cubic sodium wolframate; DD-r²SCANH with spin-orbit coupling; offset of the lowest direct gap above the band gap computed with DD-r²SCANH 0.00 eV
Sr2Cu2CoO2Se2 [I4/mmm]; r²SCAN+rVV10; ρ$_{calc}$ 6.23 g/cm3; energy relative to the most stable decomposition products 27 meV/atom; atomisation energy per atom 4.69 eV atom⁻¹
CdSiAsP [I2$_{1}$2$_{1}$2$_{1}$], (0 1 1) slab; DFT-r2SCAN; γ$_{surf}$ 0.8 J/m²
CdGa$_{4}$Sb$_{4}$S [R3m]; rev-vdW-DF2; total magnetic moment per atom 0.0 Bohr magnetons per atom
Pb$_{2}$PtO$_{6}$ [P4$_{2}$/mnm]; DFT-r2SCAN; volume 13 Å³/atom
CoNiPt$_{2}$ [P4/mmm]; DFT-r2SCAN; E$_{f}$ -0.1 eV atom⁻¹
HfZr$_{4}$N$_{4}$ [C2/m]; DFT-r2SCAN; volume 13 Å³/atom
Dy$_{4}$MgS$_{7}$ [C2/m]; r²SCAN+rVV10; E$_{f}$ -2.3 eV atom⁻¹
SnAsS [P$\bar{1}$]; TASK; calculated energy difference ΔE$_{g}$ between the smallest direct and fundamental band gaps in TASK 0.63 eV
Bi$_{4}$Ir$_{6}$O$_{19}$ [I23]; DFT-r2SCAN (remark: the magnetic order is undecided); total magnetic moment per atom 0.1 Bohr magnetons per atom
Ag$_{2}$ZnSnTe$_{3}$Se [Cm]; r²SCAN+rVV10; ρ$_{calc}$ 5.95 g/cm3; energy relative to the most stable decomposition products 74 meV/atom; atomisation energy per atom 2.97 eV atom⁻¹
La$_{2}$MnZrO$_{6}$ [P2$_{1}$/c]; r²SCAN+U; volume 14 Å³/atom
La$_{2}$Al$_{17}$ [R$\bar{3}$m]; DFT-r2SCAN; electrical resistivity due to phonon scattering at 300 K along the least resistive direction 24.33 micro-ohm cm
Y$_{3}$Au$_{4}$Ga$_{7}$ [C2/m]; DFT-r2SCAN; volume 19 Å³/atom
Pu2C3-type dilanthanum tricarbide; DFT-r2SCAN; volume 17 Å³/atom; vs expt.: volume = 17.14 Å³/atom (diffraction)
Sc4TiNi5 [P4/mmm], (110) surface, no spin; DFT-r2SCAN; work function 3.6 eV
Sr$_{2}$Mg$_{3}$H$_{10}$ [C2/m]; r²SCAN with independent particles and HSE06's gap, where absorption reaches 1 per μm (remark: by direct transitions alone, 0.50 eV above the indirect gap); photon energy at which the absorption coefficient reaches 1 μm⁻¹ 4.37 eV
CaPd$_{3}$O$_{4}$ [Pm$\bar{3}$n]; DFT-r2SCAN; shear modulus μ 61 GPa; elastic modulus 164 GPa
Ti$_{3}$ON [R3c]; isotropic Eliashberg theory in r²SCAN; superconducting critical temperature T$_{c}$ (isotropic Migdal–Eliashberg, r2SCAN, with any spin–orbit coupling correction) 7.9 K
Li2HgGeO4 [I-42m, tetragonal]; Boltzmann equation in r²SCAN+rVV10; coherence fraction κ$_{C}$/(κ$_{P}$ + κ$_{C}$) at 300 K from r2SCAN BTE calculations 6.83 %; max/min LTC anisotropy at 300 K (DFT-r2SCAN + BTE) 1.30; worst-direction phonon thermal conductivity k$_{ph}$ at 300 K (Boltzmann transport, r2SCAN) 3.53 W/(m·K); mean ratio of phonon line width to phonon frequency at 300 K (DFT-BTE, r2SCAN) 3.44 %; average lattice thermal conductivity at 300 K from the Boltzmann transport equation with r2SCAN 4.25 W/(m·K)
CaSn$_{4}$Te$_{5}$ [R$\bar{3}$m], temperature: 900, bands: hse06, carriers: electrons, doping: 19; perturbation theory (r²SCAN); ε$_{∞}$ used in AMSET 24.5
MgCN$_{2}$ (magnesium carbodiimide) [R$\bar{3}$m], temperature: 900, bands: hse06, carriers: holes, doping: 19; strained cells' stresses (r²SCAN); longitudinal (P-wave) modulus fed into AMSET 147 GPa
YNb$_{3}$O$_{9}$ [P2$_{1}$/m]; DD-r²SCANH with spin-orbit coupling; calculated bandgap energy 4.7 eV
Sr9Bi3N2 [P-3m1]; r²SCAN+rVV10; shear modulus μ 25 GPa; elastic modulus 62 GPa